Simulation summary

## rhombohedral Co10Ge3O16 [R-3m, #166]
r2SCAN+U+rVV10 results
average volume per atom: 10.2 Å3/atom
expt.: volume = 10.18 Å³/atom (295 K, diffraction)

## trigonal PbSe2 [P-3m1, #164]
optB86b-vdW results
formation enthalpy: -0.13 eV per atom

## trigonal SrMnTeO6 [P312, #149]
derived from displacements and Berry phases for the dielectric response (r2SCAN) results
lowest polar phonon frequency: 127 cm^-1

## rhombohedral Sc2In2S [R-3m, #166]
r2SCAN meta-GGA results
intermediate principal plasma energy normalized to the largest: 1
integrated solar absorptance A_sol of an optically flat surface: 41 %
visible light transmission (VLT) at 10 nm film thickness: 31 %
−Re(ε)/Im(ε) at a wavelength of 633 nm: 0.31
reflectivity at 633 nm: 58 %
polarised reflectance contrast ΔR at 633 nm: 9 points

## rhombohedral AlB [R3m, #160]
G0W0@r2SCAN results
hot-electron lifetime at 2 eV (G0W0): 10.2 fs
G0W0 electron inelastic mean free path at 2 eV: 13.4 nm
G0W0 electron inelastic mean free path at 5 eV: 2.8 nm
G0W0 quasiparticle lifetime of holes 2 eV below the Fermi level: 12.5 fs
hole λ_inel (2 eV, G₀W₀): 13.2 nm

## rhombohedral SrGa2P2 [R-3m, #166]
evGW0 results
calculated VBM–CBM gap: 0.77 eV

## rhombohedral ZnAlAsS [R3m, #160]
r2SCAN meta-GGA results
LTC in the direction of easiest heat flow at room temperature from the phonon Boltzmann equation at the r2SCAN level: 17.58 W/(m K)
r2SCAN isotope effect P = (κ_pure − κ_nat)/κ_nat on the lattice thermal conductivity at room temperature: 3.16 %

## monoclinic CuBSeS [Cc, #9]
r2SCAN with the gap of HSE06, with independent particles results
maximum refractive index over all polarization directions at a wavelength of 1550 nm: 2.84

## orthorhombic Hf5ZnSnSb2 [Cmcm, #63], (110) face
r2SCAN meta-GGA results
electron work function: 4.29 eV

## tetragonal ordered Cd0.25Zn0.75Se [I-42m, #121]
r2SCAN meta-GGA results
formation enthalpy: -0.82 eV per atom

## ScCr(BO3)2 [R-3]
r2SCAN, with HSE06's ε∞ results
static dielectric constant ε0: 10.4

## trigonal Mg2CdO3 [P-3m1, #164]
r2SCAN+rVV10 results
average volume per atom: 10.5 Å3/atom

## orthorhombic ordered GeSe0.5S0.5 [Pmc2_1, #26]
r2SCAN+rVV10 results
κL along a at room temperature (BTE, r2SCAN): 9.52 W/(m K)
κL along b at room temperature (r2SCAN, phonon BTE): 3.39 W/(m K)
κph ∥ c (300 K, BTE, r2SCAN): 1.59 W/(m K)
thermal-conductivity-weighted median phonon mean free path at room temperature from r2SCAN BTE calculations: 28.0 nm
average lattice thermal conductivity κL at room temperature without isotope scattering (Boltzmann transport equation, r2SCAN): 5.06 W/(m K)
four-phonon contribution to the total scattering rate of heat-carrying phonons at room temperature (BTE, r2SCAN): 10.3 %

## rhombohedral Ba3Sr4O7 [R-3m, #166], temperature: 300
HSE06 hybrid DFT results
κL along c at room temperature (HSE06, phonon BTE): 3.17 W/(m K)

## hexagonal ordered Ta1.5Nb0.5S3 [P6_322, #182]
r2SCAN meta-GGA results
bulk modulus B: 109 GPa

## trigonal Sc2MoO6 [P321, #150]
Meep, on r2SCAN with the gap of HSE06 results
metalens zone efficiency at 633 nm: 51.1 %

## La5As4S [Immm]
r2SCAN meta-GGA results
bulk modulus B: 72 GPa

## orthorhombic CaTm2O4 [Pnma, #62]
HSE06 hybrid DFT results
remark: 4f levels left out
calculated VBM–CBM gap: 5.48 eV

## orthorhombic Mg(N3)2 [Fddd, #70]
HSE06 hybrid DFT results
magnetization M: 0.00 μ_B/atom

## La2NiP2 [P63/mmc], (11-28) surface, no spin
r2SCAN meta-GGA results
surface formation energy: 1.09 J/m2

## rhombohedral LiSmS2 [R-3m, #166]
r2SCAN meta-GGA results
ρ: 4.28 g/cm^3
formation energy with respect to competing phases: -10 meV/atom

## MgCdO2 [R-3m]
an optimally tuned hybrid (PBE-based, with a spin-orbit correction) results
offset of the lowest direct gap above the band gap, calculated with the optimally tuned hybrid: 0.49 eV

## monoclinic PdAuO2 [C2/m, #12], without spin polarization
r2SCAN meta-GGA results
ρ: 10.23 g/cm^3
energy of cohesion: 3.61 eV per atom
density of states at the Fermi level: 0.573 per eV per atom

## D03 Fe3Al
r2SCAN, Reuss's bound at 300 K results
bulk modulus (Reuss bound) at room temperature calculated with r²SCAN: 143.5 GPa
expt.: bulk modulus = 136 GPa (298 K, isothermal)